Computed values

Within PBE, monoclinic HfO2 (space group P21/c) (remark: doubtful) is found to have a mean distance to the nearest neighbour of 2.089 Å.
CdGeN2 (space group P3m1) (+2% biaxial strain in the (0001) plane) was studied in PET-OMat-S (machine-learned potential), where its energy relative to the unstrained cell equals 6.445 meV/atom and its mean in-plane stress, positive in tension equals 3.728 GPa.
Within PBE, La2Co2Pt4P3 (space group I41/amd) is found to have a lattice constant a of 4.116 Å and a lattice constant c of 45.38 Å.
Within PBEsol, ordered Sn0.625Si0.375 (space group P-43m) is found to have a formation energy of 0.13 eV per atom.
L10 CoPt (space group P4/mmm) was studied in LDA, where its volume equals 12.6 Å³ per atom. Measurements on CoPt (P4/mmm) find a volume of 13.34 Å³/atom (diffraction).
Within r²SCAN+rVV10, Na2CoSnO4 (space group C2/m) (-2% biaxial strain in the (001) plane) is found to have a largest spin moment on one atom of 2.550 μB.
Within r²SCAN+rVV10, GeSc2Te4 (space group R-3m) is found to have a density of states within about 0.2 eV of the Fermi level of 0.745 states/eV per atom.
Pb3Ti2SnO9 (space group Cm) was studied in PBE, where its volume equals 14.6 Å³ per atom.